First-principles data

Compound, Symmetry, System, Method, Remark, Result, lab value
ZrGa12, Fm-3m, -, DFT (PBEsol), -, energy of formation 0.29 eV/atom, -
ordered Mo0.5W0.5S2, P-6m2, biaxially strained by -2% in the (0001) plane, PBE0@PBE, -, calculated band gap 2.00 eV, "unstrained Mo0.5W0.5S2 (alloy, P63/mmc): band gap = 1.4 eV (photoluminescence at ambient conditions)"
La2YLuO6, P3m1, -, DFT (PBE), -, mean electron mass 1.09 m_e, -
VZr2F11, Ibam, -, PBE+U, -, net moment 0.14 μB/atom, -
Rb2Ge2Cl3Br3, P-4m2, -, SevenNet-l3i5 (machine-learned potential), -, volume 32.1 Å³/atom, -
HfPtS2Se2, Imm2, -, MACE-MPA-0 (machine-learned potential), without LO-TO splitting, top optical phonon 327 cm-1, -
SrTiO3, Pm-3m, same cell size and shape as SrHfO3, HSE06 hybrid DFT, -, calculated smallest direct gap 3.260 eV, "unstrained SrTiO3 (cubic perovskite, Pm-3m): smallest direct gap = 3.75 eV (Γ-Γ)"
Sr2MgReO6, Fm-3m, -, DFT (PBE), -, bulk modulus 131 GPa, -
ordered Ga0.75Al0.25P0.75As0.25, R3m, biaxially strained by +2% in the (0001) plane, PET-OMAD-S+D3(BJ) (machine-learned potential), -, "energy relative to the unstrained cell 8.338 meV/atom; mean in-plane stress, positive in tension 3.244 GPa", -
hexagonal FeSe, -, biaxially strained by +1.5% in the (0001) plane, DFT (PBE), -, "density of states within about 0.2 eV of the Fermi level 1.072 states/eV per atom; mean Fermi velocity 3.065 10⁵ m/s; spin polarisation near the Fermi level -42.89 %; largest spin moment on one atom 2.392 μB; energy relative to the unstrained cell 3.262 meV/atom; mean in-plane stress, positive in tension 2.176 GPa", -
2H-WSe2, -, biaxially strained by +1% in the (0001) plane, PBE+D3(BJ), -, "energy relative to the unstrained cell 2.639 meV/atom; mean in-plane stress, positive in tension 2.260 GPa", -
Co3Fe2Ni5, P4/mmm, -, WC, -, net moment 1.44 μB/atom, -